Calculated properties

Compound & Space group & Theory & Remark & Cell volume per atom [Å^3/atom] & lab value \\
\hline
ordered ZnS0.5Te0.5 & R3m & GGA-PBEsol & - & 23.5 & - \\
C3Ge3Si5Sn & Cm & GGA-PBEsol & - & 16.1 & - \\
1T-titanium diselenide & - & PBE+D3(BJ) & - & 20.5 & volume = 21.80 Å³/atom (diffraction) \\
Hf2TiY2Zr3 & Fmm2 & AM05 & - & 23.3 & - \\
Li2BiNbO6 & R-3 & DFT-LDA & - & 10.9 & - \\
ordered GaSe0.5S0.5 & P-3m1 & DFT-LDA & - & 22.2 & - \\
NiWO4 & P2/c & GGA-PBEsol & not the ground state & 10.4 & volume = 10.65 Å³/atom (diffraction) \\
chalcopyrite AgInSe2 & I-42d & PET-OMat-S (machine-learned potential) & - & 29.0 & volume = 27.27 Å³/atom (diffraction) \\